{"formula": "B12 Pt3 S8", "sg": "R-3m, rhombohedral", "xc": "DFT-r2SCAN", "incompressibility [GPa]": 120}
{"formula": "fluorite-type CuAl2", "xc": "DFT-r2SCAN", "incompressibility [GPa]": 108, "experiment": "CuAl2 (I4/mcm): bulk modulus = 117 GPa (powder, equation of state fit)"}
{"formula": "P13 Se11 Zr12", "sg": "Pmm2, orthorhombic", "xc": "DFT-r2SCAN", "incompressibility [GPa]": 43}
{"formula": "3R-CuRhO2", "xc": "DFT-r2SCAN", "incompressibility [GPa]": 184}
{"formula": "Ag1 F1 S1 Sr1", "sg": "P4/nmm, tetragonal", "xc": "DFT-r2SCAN", "incompressibility [GPa]": 65}
{"formula": "marcasite OsN2", "xc": "DFT-r2SCAN", "incompressibility [GPa]": 385, "experiment": "bulk modulus = 358 GPa (synchrotron XRD in diamond-anvil cell)"}
{"formula": "BaI2", "sg": "Fm-3m", "xc": "DFT-r2SCAN", "incompressibility [GPa]": 21}
{"formula": "Sr2ZnSi2O7", "sg": "P-421m", "xc": "DFT-r2SCAN", "incompressibility [GPa]": 98}
{"formula": "orthorhombic SrSnO3", "sg": "Pnma, orthorhombic", "xc": "DFT-r2SCAN", "incompressibility [GPa]": 162}
{"formula": "Fe1 Os1 Si1 Ti1", "sg": "F-43m, cubic", "xc": "DFT-r2SCAN", "incompressibility [GPa]": 268}
{"formula": "BaY2MgO5", "sg": "Immm", "xc": "DFT-r2SCAN", "incompressibility [GPa]": 137}
{"formula": "Ag5 Cu1 Pd2", "sg": "P4/mmm, tetragonal", "xc": "DFT-r2SCAN", "incompressibility [GPa]": 126}
{"formula": "As1 O5 Ta1", "sg": "P4/n, tetragonal", "xc": "DFT-r2SCAN", "incompressibility [GPa]": 76}
{"formula": "chalcopyrite-type CuPN2", "xc": "DFT-r2SCAN", "incompressibility [GPa]": 222}
{"formula": "Al1 In1 S3", "sg": "I4_1/amd, tetragonal", "xc": "DFT-r2SCAN", "incompressibility [GPa]": 64}
{"formula": "Na2 O2 Sr1", "sg": "P-3m1, trigonal", "xc": "DFT-r2SCAN", "incompressibility [GPa]": 69}
{"formula": "B6 S4 Sc1", "sg": "R-3, rhombohedral", "xc": "DFT-r2SCAN", "incompressibility [GPa]": 109}
{"formula": "F1 N1 Zr1", "sg": "P2_1/c, monoclinic", "xc": "DFT-r2SCAN", "incompressibility [GPa]": 161}
{"formula": "La2 Lu1 O6 Sc1", "sg": "R3, rhombohedral", "xc": "DFT-r2SCAN", "incompressibility [GPa]": 134}
{"formula": "Al1 O4 Sb1", "sg": "I4_1md, tetragonal", "xc": "r²SCAN+rVV10", "incompressibility [GPa]": 227}
{"formula": "r-BS", "sg": "R-3m, rhombohedral", "xc": "DFT-r2SCAN", "incompressibility [GPa]": 45, "experiment": "bulk modulus = 42.2 GPa (rhombohedral r-BS, powder, 300 K, synchrotron X-ray diffraction in diamond anvil cell)"}
{"formula": "Al2 N3 Sc1", "sg": "Cmc2_1, orthorhombic", "xc": "DFT-r2SCAN", "incompressibility [GPa]": 185}
{"formula": "Cu1 Ga2", "sg": "Fm-3m, cubic", "xc": "DFT-r2SCAN", "incompressibility [GPa]": 92}
{"formula": "β-MnO2", "sg": "P42/mnm", "xc": "DFT-r2SCAN", "incompressibility [GPa]": 256, "experiment": "bulk modulus = 260 GPa (pyrolusite, isothermal)"}